BGaN2 [#156] / GW (G0W0 from HSE06) / calculated E_g 5.34 eV
AlHg2LiSe4 [#82] / DFT-r2SCAN / calculated E_g 1.40 eV
Mg4Pb2SSe5 [#156] / B3PW91 / calculated E_g 2.09 eV
BiCa2InS5 [#36], P = 4 GPa / AM05 / calculated E_g 1.54 eV
K2NaLaF6 [I4/m], +0.75% biaxial strain in the (001) plane / vdW-DF3-opt1 / calculated E_g 6.03 eV
W5Mo7 [P2/m], +1% biaxial strain in the (001) plane / DFT-r2SCAN / calculated E_g 0.00 eV
AsPSb2Si2Zn2 [#5], +4.5% (001) biaxial strain / DFT-HSE06 / calculated E_g 0.68 eV
Ga2O6SbSc [#146], using the ScSbIn2O6 cell parameters / DFT-HSE06 / calculated E_g 3.13 eV
ZnCN2 [R-3m], +2% uniaxial strain along [1-100] / GLLB-SC / calculated E_g 3.44 eV [observed: unstrained ZnCN2 (I-42d): band gap 4.32 eV (indirect gap)]
C4H8N2O4 [C2/m], at 6 GPa / HSE06+D3 / calculated E_g 4.42 eV
AsFS3 [#7], using the PS3F cell parameters / r2SCAN+D3(BJ) / calculated E_g 1.61 eV
As [Pm-3m] / HSE06+D3(BJ) / calculated E_g 0.00 eV [observed: As (Cmce): band gap 0.29 eV (quoted from a scanning tunnelling study)]
Cd4S5Zn [#119], -2.4% (001) biaxial strain / WC / calculated E_g 1.24 eV
GeIn2Te4 [#166] / SCAN+rVV10 / calculated E_g 0.00 eV
Al6Cu3Rh [#156] / DFT-HSE06 / calculated E_g 0.00 eV
As2Ga2InP [#156], +3% (0001) biaxial strain / N12-SX / calculated E_g 0.88 eV
Ge7Si [#115] / DFT-r2SCAN / calculated E_g 0.49 eV
C8H4Cl2N2 [C2/c], at 4 GPa / HSE06+D3(BJ) / calculated E_g 2.95 eV
AgBi2CuO4 [#187] / WC / calculated E_g 0.40 eV
Hf9Ni11 [I4/m], at 4 GPa / DFT-HSE06 / calculated E_g 0.00 eV
Br2CaClK [#63] / DFT-r2SCAN / calculated E_g 5.20 eV
PtSe6Sn2 [#164], using the Sn2PtS6 cell parameters / DFT-HSE06 / calculated E_g 0.34 eV
BFe6Si2 [#189], +3% (0001) biaxial strain / MS-PBEl / calculated E_g 0.00 eV
MoCo4Al5 [P4/mmm] / AM05 / calculated E_g 0.00 eV
PtS6Sn2 [#12] / DD-r2SCANH / calculated E_g 2.40 eV
LiLu2NbO6 [P21/c], on the lattice of LiLa2NbO6 / DSH / calculated E_g 6.50 eV
wolframite-type MnO4W / HSEsol / calculated E_g 2.56 eV
antifluorite ORb2, P = 1 GPa / DSH+SOC / calculated E_g 4.50 eV
OsPTa [#62] / DFT-PBEsol / calculated E_g 0.00 eV
F8Mg2NiSr [#10] / HISS / calculated E_g 7.97 eV
MnP-type PW, uniaxial [010] strain of -0.75% / DFT-r2SCAN / calculated E_g 0.00 eV [observed: unstrained PW (Pnma): band gap 0 eV (a metal, no gap)]
As4Ca2Ir3 [#99], uniaxial [001] strain of +1.5% / DFT (LDA) / calculated E_g 0.00 eV